DFT results

demicheleite-(I) (bismuth thioiodide) in Pnma, No. 62; HSE06; lattice constant a 8.846 Å; lattice constant b 4.177 Å; lattice constant c 10.755 Å; vs experiment: a = 8.513, b = 4.176, c = 10.262 Å (powder X-ray diffraction, on the paper's own axes)
CaB3O3(OH)5·4H2O in P21/c; revTPSS; lattice constant a 8.346 Å; lattice constant b 12.267 Å; lattice constant c 10.700 Å; cell angle β 113.43 degrees
HgCl in I4/mmm; revPBE+D3 (remark: the highest polar mode's); TO phonon at Γ 217 cm⁻¹
cubic Laves phase ScCo2; optB88-vdW; magnetic moment 0.53 μB per atom
Nowotny–Juza lithium zinc phosphide, structure from r2SCAN relaxation; LC-ωPBE; calculated band gap 5.98 eV; vs experiment: band gap = 2.04 eV (direct)
europium oxysulfate in C2/c, No. 15; r2SCAN+rVV10; lattice constant a 13.777 Å; lattice constant b 4.165 Å; lattice constant c 8.070 Å; cell angle β 107.40 degrees
tungsten(VI) chloride in R-3, No. 148; r2SCAN+D3; volume 25.6 Å³ per atom; vs experiment: volume = 25.50 Å³/atom (diffraction)
RbFeMo2O8 in P-3m1; PBE (remark: without LO-TO splitting); highest zone-center phonon 929 cm⁻¹
strontium iron arsenide in I4/mmm, No. 139; BEEF-vdW (remark: in its own antiferromagnetic order); magnetic moment 0.00 μB per atom
pyrite-type nickel disulphide in Pa-3, No. 205; revTPSS; volume 14.7 Å³ per atom; vs experiment: volume = 15.33 Å³/atom (diffraction)
AuCu3-type uranium trialuminide; r2SCAN-L; lattice constant a 4.324 Å; vs experiment: a = 4.287 Å (cubic)
chalcopyrite CdSnP2 in I-42d; revPBE+D3; formation energy -0.02 eV per atom; vs experiment: formation enthalpy = -89.8 kJ/mol
zinc-blende AlP in F-43m; HSEsol; elastic constant C33 139 GPa; elastic constant C44 65.3 GPa; elastic constant C66 65.3 GPa
orthorhombic plumbous bromide; r2SCAN+D4; lattice constant a 8.069 Å; lattice constant b 4.732 Å; lattice constant c 9.670 Å; vs experiment: a = 8.059, b = 4.732, c = 9.54 Å (diffraction, on the paper's own axes)
rutile ruthenia; RPBE; formation energy -0.85 eV per atom; vs experiment: formation enthalpy = -304.6 kJ/mol, or -1.0523 eV/atom (298 K)
α-caesium chloride in Pm-3m, No. 221; PBEsol, Reuss's bound at 300 K, on the crystal relaxed again in that; bulk modulus 15 GPa; vs experiment: bulk modulus = 17.1 GPa (piston volume)
Bi12GeO20 in I23; r2SCAN+D3; volume 15.7 Å³ per atom; vs experiment: volume = 15.82 Å³/atom (diffraction)
h-lutetium manganite in P63cm, No. 185; vdW-DF-cx; calculated band gap 0.56 eV; vs experiment: band gap = 1.1 eV (single crystal, onset of optical conductivity)
γ-disilver tungstate; vdW-DF-cx; lattice constant a 9.307 Å; vs experiment: a = 9.335 Å (powder X-ray diffraction)
rock-salt sodium bromide; SCAN; bulk modulus 22 GPa; vs experiment: bulk modulus = 19.9 GPa (rocksalt, 293 K)
RTP (RTP); BLYP; elastic constant C33 133 GPa; elastic constant C44 47.6 GPa; elastic constant C66 41.5 GPa
δ-titanium(III) nitride; SCAN; magnetic moment 0.00 μB per atom
half-Heusler hafnium nickel stannide in F-43m, No. 216; BLYP; elastic constant C33 206 GPa; elastic constant C44 65.0 GPa; elastic constant C66 65.0 GPa
Ba2InSbSe5 in Cmc21, No. 36; revPBE; lattice constant a 4.375 Å; lattice constant b 19.586 Å; lattice constant c 13.499 Å; vs experiment: a = 4.305, b = 18.968, c = 13.034 Å (153 K, X-ray diffraction, on the paper's own axes)
cubic gallium monophosphide, structure from r2SCAN relaxation; RPA; cohesive energy 3.56 eV per atom; vs experiment: cohesive energy = 697 kJ/mol (heats of formation)
Sr2SnS3F2 in Pnma, No. 62, structure from r2SCAN relaxation; G0W0 and the Bethe-Salpeter equation, for the lowest exciton, which may be dark or indirect; calculated optical gap 3.42 eV; vs experiment: Sr2SnS3F2 (orthorhombic): band gap = 3.06 eV
spinel zinc gallium oxide; r2SCAN; calculated least direct gap 3.36 eV
Sm4GaSbS9 in Aea2, No. 41; rev-vdW-DF2; lattice constant a 13.664 Å; lattice constant b 13.979 Å; lattice constant c 14.206 Å; vs experiment: a = 13.64, b = 13.983, c = 14.166 Å (293 K, diffraction, on the paper's own axes)
GdPt2 in Fd-3m, No. 227; BLYP; formation energy -1.15 eV per atom; vs experiment: formation enthalpy = -299.9 kJ/mol (powder, direct synthesis calorimetry)
tetragonal BiOBr in P4/nmm, on the r2SCAN+rVV10 structure; HSE06; calculated band gap 3.04 eV; vs experiment: optical gap = 2.84 eV (Tauc plot)
lutetium monosilicide in Cmcm, No. 63; r2SCAN+D3; volume 19.5 Å³ per atom
skutterudite rhodium triarsenide; BEEF-vdW; elastic constant C33 202 GPa; elastic constant C44 66.2 GPa; elastic constant C66 66.2 GPa